DFT results

formula & symmetry & system & theory & remark & result & experiment \\
\hline
In3AsO4 & P63 & - & DD-PBE0+SOC & - & calculated direct gap E$_{g}$,dir 1.810 eV & - \\
CaNiAgSi$_{2}$ & I-4m2 & same cell size and shape as CaNiCuSi$_{2}$ & r²SCAN & - & lowest q = 0 optical phonon frequency ν$_{opt}$ (minus sign if imaginary) 131.3 cm^-1 & - \\
Zr$_{3}$Hf$_{2}$TiGe$_{2}$Si & Amm2 & - & PET-OMat-S (machine-learned potential) & - & V/N 19.2 Å^3/atom & - \\
PbSe2 & I4/mcm & -0.75% uniaxial strain along [100] & GGA-PBEsol & - & ΔE vs. the undeformed cell 0.163 meV atom⁻¹; σ (uniaxial, tension positive) -0.265 GPa & - \\
Cu$_{2}$SnSb & R3m & - & HSE06 & - & calculated band gap 0.00 eV & - \\
Sc$_{2}$FeRuIn$_{2}$ & Amm2 & +1.2% uniaxial deformation along [100] & HSE06 & - & a 4.723 Å; b-axis length 4.668 Å; lattice constant c 9.674 Å; crystal density 7.420 g/cm3; average nearest-neighbor distance ⟨d$_{NN}$⟩ 2.732 Å; shortest Ru nearest-neighbour distance 2.701 Å & - \\
Zn$_{3}$SeTe$_{2}$ & Cc & - & SevenNet-0+D3(BJ) (machine-learned potential) & - & isotropic shear modulus μ (Hill approximation) 15.18 GPa; Young's modulus (Voigt–Reuss–Hill average) 41.67 GPa; polycrystalline Poisson's ratio ν (Hill average) 0.372; longitudinal sound velocity v$_{l}$ (polycrystalline) 3.659 km/s; polycrystalline transverse sound velocity 1.649 km/s; Debye temperature (elastic) 186.2 K & - \\
Hg$_{3}$Be$_{2}$Se$_{5}$ & R3m & - & GGA-PBEsol & without LO-TO splitting & ω$_{max}$(Γ) 545 cm^-1 & - \\
RbGdIn$_{2}$I$_{6}$ & R3 & - & MACE-MPA-0 (machine-learned potential) & - & elastic tensor component C$_{44}$ 3.42 GPa; polycrystalline Poisson's ratio ν (Hill average) 0.394; longitudinal sound velocity v$_{l}$ (polycrystalline) 1.641 km/s; polycrystalline transverse sound velocity 0.687 km/s; Debye temperature (elastic) 62.43 K & - \\
Co$_{3}$PtN & Pm-3m & - & BEEF-vdW & without LO-TO splitting & ω$_{max}$(Γ) 541 cm^-1 & - \\
Nb$_{3}$W$_{2}$V & P4/mmm & - & vdW-DF3-opt1 & without LO-TO splitting & ω$_{max}$(Γ) 255 cm^-1 & - \\
ordered PbS$_{0.5}$Se$_{0.5}$ & I4$_{1}$/amd & - & PET-MAD-S 1.6 (machine-learned potential) & without LO-TO splitting & ω$_{max}$(Γ) 172 cm^-1 & - \\
V$_{2}$MnIr$_{2}$Ru & I4mm & - & WC & - & magnetic moment per atom 0.62 μB/atom & - \\
Ca$_{3}$Li$_{2}$Al & P4/mmm & - & GGA-PBEsol & - & V/N 28.3 Å^3/atom & - \\
Cd2AgZn & P4mm & on the lattice of Au2AgZn & GGA-PBEsol & doubtful & mean carrier speed at the Fermi energy 12.34 10⁵ m/s & - \\
B4N3P & Cm & -0.5% biaxial strain in the (001) plane & r²SCAN & - & V/N 7.2 Å^3/atom & - \\
osbornite (TiN) & - & - & HSE06 & - & V/N 9.3 Å^3/atom & volume = 9.51 Å³/atom (diffraction) \\
WCuAl & P3$_{1}$12 & - & HSE06 & - & calculated band gap 0.00 eV & - \\
B$_{4}$PAs$_{2}$Sb & R3m & biaxially strained by +0.5% in the (11-20) plane & GFN1-xTB (tight binding) & - & ΔE vs. the undeformed cell 0.757 meV atom⁻¹; average in-plane normal stress (+ tensile, − compressive) 1.760 GPa & - \\
ordered Mg$_{0.25}$Zn$_{0.75}$ZrRh & I4mm & -0.8% uniaxial deformation along [001] & PET-OMat-S (machine-learned potential) & - & lowest q = 0 optical phonon frequency ν$_{opt}$ (minus sign if imaginary) 67.40 cm^-1 & - \\
Ir$_{4}$Ga$_{3}$Ge & P4/mmm & - & GGA-PBEsol & - & lowest q = 0 optical phonon frequency ν$_{opt}$ (minus sign if imaginary) 56.24 cm^-1 & - \\
BaAuSn & P6$_{3}$/mmc & - & GGA-PBEsol & - & V/N 30.7 Å^3/atom & - \\
SnPb$_{5}$Te$_{6}$ & P-31m & - & HSE06 & - & V/N 34.8 Å^3/atom & - \\
chalcopyrite CuInSe$_{2}$ & - & pressure: 4 GPa & r²SCANh & - & calculated direct gap E$_{g}$,dir 0.781 eV & CuInSe2 (I-42d) at ambient pressure: band gap = 1.05 eV (optical absorption) \\